Crystal; Symmetry; Case; Theory; Result; experiment
SrZrN2; R-3m; -2.4% biaxial strain in the (0001) plane; LDA; "lattice parameter a 3.237 angstrom; cell length c 17.68 angstrom; ρ_calc 6.423 g/cm³; avg. NN distance rNN 2.302 angstrom; shortest bond length from N to its first coordination sphere 2.214 angstrom; distance from N to its farthest first-shell neighbor 2.214 angstrom"; unstrained SrZrN2 (R-3m): a = 3.373, c = 17.676 Å (powder X-ray diffraction)
SiGe; P3m1; -; PBEsol; "lattice parameter a 3.914 angstrom; cell length c 12.92 angstrom; ρ_calc 3.903 g/cm³; avg. NN distance rNN 2.394 angstrom; minimum distance from Si to any other atom 2.370 angstrom"; -